Computed values

Formula, Space group, Functional, V/N [Å^3/atom], measured
La21Mn8C12Bi7, Fm-3m, r²SCAN, 24.5, "volume = 23.86 Å³/atom (295 K, diffraction)"
orthorhombic Ho5Bi3, No. 62, r2SCAN+rVV10, 28.3, -
monoclinic Sn4Se5S, No. 12, r2SCAN+rVV10, 26.7, -
ZrMnRu2, P4/mmm, r²SCAN, 15.4, -
Cs3PbCd2Br9, P-3m1, r2SCAN+rVV10, 35.4, -
tetragonal Sr2CaAg, No. 99, r²SCAN, 39.1, -
monoclinic KNa2Tl3I6, No. 12, r2SCAN+rVV10, 39.1, -
hexagonal KV3Si2O9, No. 194, r2SCAN+U, 12.7, -
monoclinic AgInZrTe3, No. 11, r2SCAN+rVV10, 29.1, -
SrCoAl4, Pmma, r²SCAN, 18.9, -
trigonal SrCoAsO6, No. 149, r2SCAN+U, 12.4, -
Cr3Nb(PO4)6, R3, r2SCAN+U, 12.8, -
tetragonal EuMn4Al8, No. 139, r²SCAN, 16.0, -
Mg8IrIn2, Immm, r²SCAN, 21.0, -
Na2Se·5H2O, Cmcm, r2SCAN+rVV10, 10.0, -
tetragonal Rb4FeSbCl12, No. 123, r2SCAN+U+rVV10, 27.3, -